DFT results

According to LDA, CrCTe (Pmn21) (-2% biaxial strain in the (010) plane) has a calculated electronic band gap of 0.00 eV.

According to GW (G0W0 from PBE), NbSe$_4$Tl$_3$ (No. 217) has a calculated electronic band gap of 2.59 eV.

When Si0.5Ge0.5 (alloy, amorphous) is measured, the optical gap is 1.45 eV (film, hydrogenated a-Si,Ge:H, about 50 at.% Ge, glow discharge, Tauc plot). According to HSE, ordered Si$_{0.5}$Ge$_{0.5}$ (No. 8) (biaxially strained by +0.8% in the (010) plane) has a calculated electronic band gap of 1.07 eV.

As measured, Mo0.25W0.75S2 (alloy, P63/mmc) has a band gap of 2.27 eV (1 layer, 300 K, scanning tunnelling spectroscopy). At the PBE+D3(BJ) level, ordered Mo$_{0.25}$W$_{0.75}$S$_2$ (No. 44) (biaxially strained by -3% in the (010) plane) shows a calculated electronic band gap of 0.92 eV.